Simulation summary

We ran DFT (r2SCAN) on Ir2In2Ga (No. 72) and found that its ⟨V_Bader⟩(Ir) is 21.2 Å^3, its ⟨V_Bader⟩(In) is 17.4 Å^3 and its ⟨V_Bader⟩(Ga) is 13.2 Å^3.
We ran r2SCAN+rVV10 on FrZnCmS3 (Cmcm) and found that its centroid of the occupied S 3p PDOS (E_VBM = 0) is -1.73 eV.
When Ti3Pd4P4 (No. 6) is calculated with DFT (r2SCAN), the ρλ product along the least favorable axis is 132 ×10⁻¹⁶ Ω m².
We ran DFT (r2SCAN) on ScZr2Ru5Si2 (No. 127) and found that its NN Ru–Si separation is 2.33 Å, its NN Sc–Ru separation is 2.73 Å and its NN Zr–Si separation is 2.76 Å.
When ScAl (No. 123) is calculated with DFT (r2SCAN) (remark: metallic, and in good metals electrons carry most of the heat), the Pugh's ductility index (B/G) is 1.63, the longitudinal sound velocity vL is 6.92 km/s, the transverse elastic wave velocity vt is 4.02 km/s, the average sound speed v_avg is 4.46 km/s, the Debye temp. is 494 K and the κL,min is 1.2 W/m·K.
We ran DFT (r2SCAN) on CuGaAl2 (No. 63) and found that its ⟨V_Bader⟩(Cu) is 21.6 Å^3, its ⟨V_Bader⟩(Ga) is 17.5 Å^3 and its ⟨V_Bader⟩(Al) is 11.6 Å^3.
When ScCo2ZnGe2 (No. 164) is calculated with DFT (r2SCAN), the ρλ product along the least favorable axis is 26.2 ×10⁻¹⁶ Ω m².
We ran DFT (r2SCAN) on Fe5Ni6Ga (Immm) and found that its number of 4p electrons per gallium atom in filled states is 2.8 and its Ga 4p-band center vs. EF (occupied states) is -4.32 eV.
When Ta2VRh (No. 40) is calculated with DFT (r2SCAN), the shear modulus μ is 113 GPa, the Young modulus is 292 GPa, the Poisson's ratio is 0.29, the calculated density is 13.5 g/cm^3, the inverse volume compressibility is 234 GPa and the AU is 0.51.
We ran DFT (r2SCAN) on MgV4Rh5 (No. 123) and found that its volume-specific absorption cross-section σ_abs/V of a small sphere in H₂O (400–700 nm) is 9.4 μm²/μm³ and its volume-specific absorption cross-section σ_abs/V of a small sphere in H₂O (700–1350 nm) is 3.2 μm²/μm³.
We ran DFT (r2SCAN) on TaH2 (No. 225) and found that its average net Bader charge per Ta atom is 1.41 e and its average net Bader charge per H atom is -0.70 e.
When FeRh18Zn10B8 (No. 127) is calculated with DFT (r2SCAN), the average volume per atom is 12.1 Å³ per atom. Experimentally, FeRh18Zn10B8 (P4/mbm) has a volume of 12.13 Å³/atom (diffraction).